Crystal, Symmetry, Case, Method, Remark, Calculated E_g [eV], experiment
SnCu₂Ni₂, #107, -, DFT (LDA), -, 0.00, -
Ba6In4AsP7, P1, -, DFT-HSE06, -, 1.77, -
Cu₃La₂Ge, #25, -, DFT-HSE06, -, 0.00, -
Zr₃MgN, #47, -, DFT (LDA), -, 0.00, -
AlIn₂AsSb₂, #119, (001)-plane biaxial strain: +4.5%, TPSSh, doubtful: the gap is so narrow that the bands may be crossed or inverted, 0.08, -
GaB₄AsP₃Sb, #1, -, DFT-HSE06, -, 1.62, -
AgPdSrBa, #216, -, DFT-HSE06, -, 0.00, -
CaLiAuAl, Cmc21, -, DFT-HSE06, -, 0.00, -
Ti₄WC₅, #187, -, DFT-HSE06, -, 0.00, -
AgTiF₆, #2, (001)-plane biaxial strain: +1.5%, MVS, -, 0.49, -
ZrBaO₃, #140, -, evGW0@r²SCAN, -, 5.00, "ZrBaO3 (Pm-3m): band gap 5.02 eV (powder, diffuse reflectance)"
Sc3AsS2Se4, Cm, +1.5% uniaxial strain along [010], HSE06+D3(BJ), -, 1.37, -
Sn₂Be₂PAs₃, #5, -, DFT-HSE06, -, 1.36, -
B19 MoIr, Pmma, -1% uniaxial strain along [001], MVS, -, 0.00, "unstrained MoIr (Pmma): band gap 0 eV (a metal, no gap)"
TiZrCl₆, #225, -, DFT-r2SCAN, not the ground state, 0.00, -
TaCs₂OBrCl₄, #107, -, RS-DDH, -, 5.10, -